At the HSE06 level, a Pd substitutional on Sb in permingeatite (Cu₃SbSe₄) (1 in 4) shows a density of states within about 0.4 eV of the Fermi energy of 0.186 states/eV per atom.

At the r²SCAN+SOC level, a neutral Si vacancy (next to 9 Mo and 1 Ni) in Mo9NiSi6 [C2] (32-atom cell, from the pure elements) (remark: doubtful: it includes the strain energy of another functional's geometry) shows an E_f of 3.11 eV.

At the LDA level, an Al substitutional on Ga (site 1 of 6) in InGa₆P₇ [R3m, no. 160] (1 in 18) (remark: doubtful: it includes the strain energy of another functional's geometry) shows a substitutional energy of -0.45 eV.

At the RS-DDH level, a N substitutional on O (site 2 of 3) in kagome-staircase nickel orthovanadate (1 in 16) shows a calculated largest energy gap near the Fermi level of 0.990 eV, a calculated HOMO-LUMO energy gap ΔE_HL of 0.980 eV, a total magnetic moment per cell of 11 μ_B and a highest spin moment of any atom of 1.659 μ_B. Measurements on undoped Ni3V2O8 (Kagome staircase, Cmce) find a band gap of 2.29 eV (single crystal, 300 K, optical absorption).

At the HSE06+D3 level, an atomically thin sheet of InSbS [C2/m, no. 12] (4 layers) shows an energy of cleavage of 0.23 J m-2.

At the SCAN level, a neutral S antisite on the Te site (site 1 of 3) in Cd₆STe₅ [C222, no. 21] (24-atom cell) shows a calculated largest energy gap near the Fermi level of 0.754 eV and a calculated HOMO-LUMO energy gap ΔE_HL of 0.754 eV.

According to PBEsol, Zr2Au2In [P42/mnm] has a volume per atom of 19.8 Å3/atom.

At the HISS level, Ni₃AgSn₂Bi [Cm, no. 8] shows a calculated VBM–CBM gap of 0.00 eV.

According to WC, a neutral vacant Pd site in Pd₆AuIn₈ [R3̄, no. 148] (30-atom cell, from the pure elements) (remark: doubtful: it includes the strain energy of another functional's geometry) has an E_f of 1.33 eV.

At the PET-OMat-S (machine-learned potential) level, a Re substitutional on Mo in beta-molybdenum diboride [R3̄m, no. 166] (1 in 8) shows a substitutional energy of 0.85 eV.

According to PET-MAD-S 1.6 (machine-learned potential), the (11-20) surface of Al2B2P3As [P3m1] (8.8 Å film) has an E_surf of 0.42 J m-2.

At the r2SCAN level, a neutral Ni antisite on the Pt site (next to 2 Co, 10 Fe and 2 Ni) in Fe₁₁Co₂Pt₂Ni [Pmm2, no. 25] (32-atom cell) shows a density of states within about 0.4 eV of the Fermi energy of 0.643 states/eV per atom, a spin polarization P close to the Fermi level of -57.29 %, a total magnetic moment per cell of 75.97 μ_B and a highest spin moment of any atom of 3.151 μ_B.

According to HSEsol+SOC, Y₈C₂BiSb₃ [Amm2, no. 38] has a density of states within about 0.4 eV of the Fermi energy of 0.624 states/eV per atom.

At the HSE06 level, an In substitutional on Si in sinoite (disilicon dinitride oxide) (1 in 16) (remark: doubtful: it includes the strain energy of another functional's geometry) shows a substitutional energy of 7.07 eV.

At the PBEsol+D3(BJ) level, copper gallium telluride (CuGaTe₂) [P3m1, no. 156] shows a density of states within about 0.4 eV of the Fermi energy of 0.240 states/eV per atom.

According to r2SCAN, a film, in (110) orientation, of WRu₃Al₂ (about 8 Å thick ({110} on the underlying cubic axes), with Ga for the outermost Al) has a density of states within about 0.2 eV of the Fermi energy of 0.573 states/eV per atom.